First-principles data

AuAsTe4 in C2/m, #12, at 6 gigapascals | hybrid DFT (HSE06) | cell volume per atom 24.6 A^3/atom
PdRb2As2 in Cmcm, #63 | rev-vdW-DF2 | cell volume per atom 30.6 A^3/atom
BaP in P-6m2 | DFT (r2SCAN) | cell volume per atom 33.8 A^3/atom
K2S2O5 in P21/m | MACE-MPA-0 (machine-learned potential) | cell volume per atom 19.0 A^3/atom [measured: volume 17.50 Å³/atom (diffraction)]
NiAgIn4 in P4/mmm | DFT (r2SCAN) | cell volume per atom 21.6 A^3/atom
silicon monophosphide in R-3m, #166 | rev-vdW-DF2 | cell volume per atom 20.4 A^3/atom [measured: SiP (Cmc21): volume 20.64 Å³/atom (293 K, diffraction)]
MoZrSe3Te in P3m1, #156, at 1 gigapascals | r2SCAN+rVV10 | cell volume per atom 23.4 A^3/atom
Na2KP in R3m, #160 | PET-MAD-S 1.6 (machine-learned potential) | cell volume per atom 30.8 A^3/atom
NaLiMgSe2 in I-4m2 | TM | cell volume per atom 22.4 A^3/atom
MoVGe4 in C2/m, #12 | r2SCAN+SOC | cell volume per atom 14.8 A^3/atom
orthorhombic silicon(IV) sulfide in Ibam, #72 | rev-vdW-DF2 | cell volume per atom 24.3 A^3/atom [measured: volume 24.65 Å³/atom (diffraction)]
ZnCa2O2I2 in C2/m, #12 | DFT (r2SCAN) | cell volume per atom 23.3 A^3/atom
CuInSn in P21/m | r2SCAN+SOC | cell volume per atom 21.6 A^3/atom
RuZrHf2N4 in P-6m2, #187 | DFT (PBEsol) | cell volume per atom 11.1 A^3/atom
CuAl2Si in P63/mmc | hybrid DFT (HSE06) | cell volume per atom 15.6 A^3/atom
BiSnCuTe in R3m, #160 | HSE12s | cell volume per atom 31.8 A^3/atom
Al3Rh in Pm-3n, #223 | optB88-vdW | cell volume per atom 15.1 A^3/atom
Heusler InCo2Fe in Fm-3m, #225 | DFT (r2SCAN) | cell volume per atom 13.1 A^3/atom [measured: volume 11.67 Å³/atom (diffraction)]
TiScGe in P4/nmm, #129 | vdW-DF3-opt2 | cell volume per atom 18.1 A^3/atom
Y2CaF8 in C2/m, #12 | r2SCAN+D3(BJ) | cell volume per atom 15.2 A^3/atom
HOF in P212121 | optB88-vdW | cell volume per atom 8.7 A^3/atom
Al6Co4NbTa in I4/mmm, #139, (100) plane strained biaxially by -0.5% | DFT (PBEsol) | cell volume per atom 12.8 A^3/atom
Al3Zn2Sc in P6/mmm, #191 | PET-OMat-S (machine-learned potential) | cell volume per atom 17.6 A^3/atom
AlAg in Pm, #6 | DFT (r2SCAN) | cell volume per atom 16.4 A^3/atom [measured: AlAg (R-3m): volume 17.18 Å³/atom (diffraction)]